DFT results

Rh replacing Pb in tetragonal PbTiO3 [P4mm] (site fraction 1/8) was studied in r2SCAN, where its unit cell dimension a equals 3.887 Å, its length of lattice vector c equals 4.313 Å and its ΔV/V (per-atom volumes) equals -0.015 %. P substituting for S in In2S2Se [I41md] (1 in 16) was studied in HSE06, where its unit cell dimension a equals 7.446 Å, its length of lattice vector c equals 11.56 Å, its doped-site bond distance d_avg, averaged over the 3 nearest neighbours equals 2.533 Å and its ΔV/V (per-atom volumes) equals 1.025 %. Within r2SCAN, Al substituting for Mg (site 1 of 5) in Mg5Zn3O8 [P3m1] (1 in 15) is found to have a unit cell dimension a of 3.450 Å, a length of lattice vector c of 17.29 Å, a doped-site bond distance d_avg, averaged over the 5 nearest neighbours of 1.894 Å and a ΔV/V (per-atom volumes) of 0.376 %. rhombohedral Mo8Ga40Ge [R-3] was studied in r2SCAN, where its unit cell dimension a equals 13.92 Å and its length of lattice vector c equals 15.22 Å. Within r2SCAN, Ga substituting for Pt (site 4 of 4) in Pt9CuSn2 [P4/mmm] (1 in 18) is found to have a unit cell dimension a of 3.959 Å, a length of lattice vector c of 12.02 Å, a doped-site bond distance d_avg, averaged over the 12 nearest neighbours of 2.787 Å and a ΔV/V (per-atom volumes) of 0.138 %. Within r2SCAN, Si replacing Bi (site 2 of 2) in orthorhombic Pd3Bi [Pmma] (site fraction 1/8) is found to have a unit cell dimension a of 9.326 Å, a length of lattice vector b of 6.116 Å, a length of lattice vector c of 4.770 Å, a doped-site bond distance d_avg, averaged over the 12 nearest neighbours of 2.760 Å and a ΔV/V (per-atom volumes) of -1.508 %. Si substituting for Ga in Sc3Ga [Pm-3m] (25% Si) was studied in r2SCAN, where its unit cell dimension a equals 4.356 Å, its doped-site bond distance d_avg, averaged over the 12 nearest neighbours equals 3.036 Å and its ΔV/V (per-atom volumes) equals -1.355 %. monoclinic Ca2Cu2Si [C2/c] was studied in r2SCAN, where its unit cell dimension a equals 9.235 Å, its length of lattice vector b equals 5.512 Å, its length of lattice vector c equals 7.840 Å, its density equals 4.006 g/cm3, its ⟨dNN⟩ equals 2.655 Å and its angle β between the conventional lattice vectors a and c equals 102.1 °. Within r2SCAN, tetragonal Hf3Pd5 [P4/mmm] is found to have a unit cell dimension a of 3.424 Å, a length of lattice vector c of 11.71 Å, a density of 12.91 g/cm3, a ⟨dNN⟩ of 2.778 Å and a minimum atomic pair distance r_min of 2.731 Å. Ga2SeS [P-3m1] was studied in r²SCAN+D3(BJ), where its unit cell dimension a equals 3.666 Å, its length of lattice vector c equals 15.79 Å, its density equals 4.526 g/cm3, its ⟨dNN⟩ equals 2.392 Å and its average spacing between adjacent layers equals 7.895 Å. Within r²SCAN+rVV10, Mo substituting for Pb in alpha-PbO [P4/nmm] (1 in 16) is found to have a unit cell dimension a of 3.986 Å, a length of lattice vector c of 4.940 Å, a doped-site bond distance d_avg, averaged over the 4 nearest neighbours of 1.999 Å and a ΔV/V (per-atom volumes) of -1.029 %. Cr replacing In in chalcopyrite AgInSe2 [I-42d] (site fraction 1/8) was studied in r2SCAN, where its unit cell dimension a equals 6.147 Å, its length of lattice vector c equals 11.69 Å, its doped-site bond distance d_avg, averaged over the 4 nearest neighbours equals 2.444 Å and its ΔV/V (per-atom volumes) equals -1.708 %. orthorhombic Mg2TiSiN4 [Pmn2_1] was studied in r2SCAN, where its unit cell dimension a equals 6.383 Å, its length of lattice vector b equals 5.695 Å and its length of lattice vector c equals 5.048 Å. Pb substituting for Al in Ca3AuAl3Ge2 [P31m] (1 in 9) was studied in r2SCAN, where its unit cell dimension a equals 7.053 Å, its length of lattice vector c equals 4.410 Å, its doped-site bond distance d_avg, averaged over the 12 nearest neighbours equals 3.164 Å and its ΔV/V (per-atom volumes) equals 3.176 %. orthorhombic AgC4N3 [Ima2] was studied in r²SCAN+D3(BJ), where its unit cell dimension a equals 7.853 Å and its length of lattice vector c equals 6.375 Å. Measurements on AgC4N3 (Ima2) find a = 8.008, b = 10.072, c = 6.228 Å (single crystal, 250 K, single-crystal X-ray diffraction, on the paper's own axes). Pb substituting for Al (site 3 of 3) in Sc2GaAl3N6 [P4mm] (1 in 12) was studied in r2SCAN, where its unit cell dimension a equals 3.047 Å, its length of lattice vector c equals 12.84 Å, its doped-site bond distance d_avg, averaged over the 6 nearest neighbours equals 2.313 Å and its ΔV/V (per-atom volumes) equals 3.200 %. Within r²SCAN+D3(BJ), Pb replacing Ge in orthorhombic CuGeO3 [Pmma] (site fraction 1/8) (remark: not the ground state) is found to have a unit cell dimension a of 8.149 Å, a length of lattice vector b of 2.975 Å, a length of lattice vector c of 4.894 Å, a doped-site bond distance d_avg, averaged over the 4 nearest neighbours of 2.060 Å and a ΔV/V (per-atom volumes) of 1.088 %. I replacing Te (site 2 of 2) in monoclinic ordered In0.75Ga0.25Te0.75Se0.25 [Cm] (x_I = 16.7%) was studied in r2SCAN, where its unit cell dimension a equals 7.000 Å, its length of lattice vector b equals 12.27 Å, its length of lattice vector c equals 6.968 Å, its doped-site bond distance d_avg, averaged over the 2 nearest neighbours equals 3.168 Å and its ΔV/V (per-atom volumes) equals 2.185 %. Within r2SCAN, Zn substituting for Al (next to 6 Al and 8 Ru) in Ru3PtAl4 [Pmmm] (1 in 16) is found to have a unit cell dimension a of 3.040 Å, a length of lattice vector b of 4.201 Å, a length of lattice vector c of 8.419 Å, a doped-site bond distance d_avg, averaged over the 14 nearest neighbours of 2.764 Å and a ΔV/V (per-atom volumes) of 0.067 %. SrRhAs [P63/mmc] was studied in r2SCAN, where its unit cell dimension a equals 4.180 Å, its length of lattice vector c equals 9.172 Å, its density equals 6.351 g/cm3, its ⟨dNN⟩ equals 2.719 Å and its minimum atomic pair distance r_min equals 2.413 Å. Within r²SCAN+D3(BJ), Zr replacing Hf (site 3 of 4) in monoclinic ordered HfS0.25Se1.75 [Pm] (site fraction 1/8) is found to have a unit cell dimension a of 6.486 Å, a length of lattice vector b of 3.746 Å, a length of lattice vector c of 12.33 Å, a doped-site bond distance d_avg, averaged over the 6 nearest neighbours of 2.651 Å and a ΔV/V (per-atom volumes) of 0.146 %. Within r2SCAN, Hf substituting for Sn in rock-salt SnTe [Fm-3m] (1 in 16) is found to have a unit cell dimension a of 6.351 Å, a doped-site bond distance d_avg, averaged over the 6 nearest neighbours of 2.953 Å and a ΔV/V (per-atom volumes) of -0.897 %. Within r2SCAN, Te replacing P (4-fold site) in tetragonal Sr2Pd4P3 [I-4m2] (site fraction 1/15) is found to have a unit cell dimension a of 4.246 Å, a length of lattice vector c of 19.43 Å, a doped-site bond distance d_avg, averaged over the 4 nearest neighbours of 2.591 Å and a ΔV/V (per-atom volumes) of 2.232 %. Within r2SCAN, Sn replacing Al in tetragonal Fe4AlSi3 [P4/mmm] (site fraction 1/4) is found to have a unit cell dimension a of 3.908 Å, a length of lattice vector c of 5.552 Å, a doped-site bond distance d_avg, averaged over the 8 nearest neighbours of 2.460 Å and a ΔV/V (per-atom volumes) of 2.163 %. Au replacing Pd (next to 2 Mn, 2 Ni and 8 Pd) in tetragonal MnPd6Ni [P4/mmm] (site fraction 1/24) was studied in r2SCAN, where its unit cell dimension a equals 3.873 Å, its length of lattice vector c equals 7.769 Å and its doped-site bond distance d_avg, averaged over the 12 nearest neighbours equals 2.762 Å. Sn replacing In (site 3 of 4) in orthorhombic ordered In0.8Al0.2P0.8As0.2 [Imm2] (site fraction 1/12) was studied in r2SCAN, where its unit cell dimension a equals 4.150 Å, its length of lattice vector b equals 4.156 Å, its length of lattice vector c equals 29.44 Å, its doped-site bond distance d_avg, averaged over the 4 nearest neighbours equals 2.605 Å and its ΔV/V (per-atom volumes) equals 1.053 %. Within r2SCAN, B substituting for C (next to 2 Al) in Y5Al3C4 [P4/mbm] (12.5% B) is found to have a unit cell dimension a of 10.92 Å, a length of lattice vector c of 3.565 Å, a doped-site bond distance d_avg, averaged over the 2 nearest neighbours of 2.099 Å and a ΔV/V (per-atom volumes) of 1.727 %. Ga substituting for Zn in MgRhZn [I4mm] (1 in 9) was studied in r2SCAN, where its unit cell dimension a equals 3.117 Å, its length of lattice vector c equals 9.239 Å, its doped-site bond distance d_avg, averaged over the 14 nearest neighbours equals 2.857 Å and its ΔV/V (per-atom volumes) equals 0.406 %. tetragonal CaRuCuSi2 [I-4m2] was studied in r2SCAN, where its unit cell dimension a equals 4.017 Å, its length of lattice vector c equals 10.11 Å, its density equals 5.309 g/cm3, its ⟨dNN⟩ equals 2.525 Å and its minimum atomic pair distance r_min equals 2.380 Å. Within r2SCAN, orthorhombic TiTaO4 [Cmm2] is found to have a unit cell dimension a of 6.666 Å, a length of lattice vector b of 6.706 Å and a length of lattice vector c of 9.084 Å. Se replacing Br in tetragonal Cs2NiBrCl5 [I4mm] (site fraction 1/4) was studied in r2SCAN, where its unit cell dimension a equals 7.403 Å, its length of lattice vector c equals 9.858 Å, its mean shortest interatomic distance from the doping site equals 2.319 Å and its ΔV/V (per-atom volumes) equals -0.642 %. Within PBEsol, monoclinic GaAl6P3As4 [C2/m] is found to have a unit cell dimension a of 12.16 Å, a length of lattice vector b of 3.638 Å and a length of lattice vector c of 10.97 Å.